compound  space group  system  functional  remark  result  experiment
sodium tetrahydrogallate  Cmcm  -  DD-RSH-CAM  -  computed direct gap E$_g$,dir 8.151 eV  -
Cd$_5$Se$_3$Te$_2$  R3m  uniaxial [0001] strain of +1.5%, laterally clamped  HSE06  -  computed direct gap E$_g$,dir 0.915 eV; energy relative to the unstrained structure 1.648 meV per atom; uniaxial normal stress (compression negative) 1.114 GPa  CdSe0.6Te0.4 (hexagonal, P63mc): band gap 1.55 eV (film, optical absorption)
As$_2$In$_2$STe$_5$  R3m  at the lattice parameters of Bi$_2$As$_2$STe$_5$  HSE06  -  computed direct gap E$_g$,dir 0.883 eV  -
ilmenite LN  -  -  HSE06  -  computed direct gap E$_g$,dir 5.481 eV  LiNbO3 (R3c): smallest direct gap 3.8 eV (single crystal, optical absorption)
MgHgTe$_2$ (magnesium mercury telluride)  P$\bar{4}$m2  -  HSE06  -  computed direct gap E$_g$,dir 1.363 eV  -
InSbTe$_3$  Cmc2$_1$  -  HSE06+D3(BJ)  -  computed direct gap E$_g$,dir 1.103 eV  -
Ge$_3$Si  R3m  +1% (0001) biaxial strain  HSE12  -  computed direct gap E$_g$,dir 1.122 eV; energy relative to the unstrained structure 3.000 meV per atom; average in-plane normal stress (+ tensile, − compressive) 1.997 GPa  -
Sr$_2$CdH$_6$ (strontium cadmium hydride)  Fm$\bar{3}$m  at the lattice parameters of Ba$_2$CdH$_6$  GW (G0W0@r2SCAN)  -  computed direct gap E$_g$,dir 2.815 eV  -
behierite (BO$_4$Ta)  -  -  TASK  -  computed direct gap E$_g$,dir 4.639 eV  -
AuGeNaSe$_2$  P2/c  -  DSH+SOC  -  computed direct gap E$_g$,dir 2.250 eV  -
2H-silver aluminum oxide  -  -  r2SCAN+D4  -  computed direct gap E$_g$,dir 3.061 eV  -
AgCuSc$_2$Se$_4$ (silver copper scandium selenide)  I$\bar{4}$2m  -  evGW0@r2SCAN  -  computed direct gap E$_g$,dir 2.543 eV  -
Br$_6$GeScTl  P312  at the lattice parameters of ScTlGeCl$_6$  GLLB-SC  -  computed direct gap E$_g$,dir 3.754 eV  -
chalcopyrite silver aluminum disulfide  -  -  mBEEF  -  computed direct gap E$_g$,dir 2.791 eV  band gap 3.13 eV (single crystal, room-temperature gap)
KLaRbTe$_4$Y  P2/m  -  SOGGA  -  computed direct gap E$_g$,dir 1.268 eV  -
Sr2Cu2MgO2Se2  I4/mmm  -  r2SCAN+rVV10  -  computed direct gap E$_g$,dir 1.767 eV  -
Rb$_4$BeAs$_2$ (rubidium beryllium arsenide)  R$\bar{3}$m  -  GAM  -  computed direct gap E$_g$,dir 0.677 eV  -
K$_2$AgYI$_6$ (potassium silver yttrium iodide)  R3  -  HSE06  -  computed direct gap E$_g$,dir 3.890 eV  -
ScGaZnO$_4$ (scandium gallium zinc oxide)  R3m  at the lattice parameters of InGaZnO$_4$  r2SCAN  -  computed direct gap E$_g$,dir 2.808 eV  -
Cd2Ga2S5  P-3m1  on the lattice of Mg2Ga2S5  HSE06+D3  -  computed direct gap E$_g$,dir 1.722 eV  -
SiC  Pnnm  at 6 GPa  WC  -  computed direct gap E$_g$,dir 1.839 eV  SiC (cubic, F-43m) at ambient pressure: smallest direct gap 6.0 eV (300 K)
SrZrSeO6  P312  on the lattice of SrZrTeO6  GW (G0W0@PBEsol)  -  computed direct gap E$_g$,dir 3.739 eV  -
orthorhombic antimony(III) selenide  -  -3% biaxial strain parallel to (010), zero out-of-plane strain  TASK  -  computed direct gap E$_g$,dir 1.510 eV  unstrained Sb2Se3 (orthorhombic, Pnma): smallest direct gap 1.17 eV (298 K)
PtSSe$_3$Zr  P3m1  +2.25% biaxial strain parallel to (0001), zero out-of-plane strain  rVV10  doubtful: the gap is so narrow that the bands may be crossed or inverted  computed direct gap E$_g$,dir 0.481 eV  -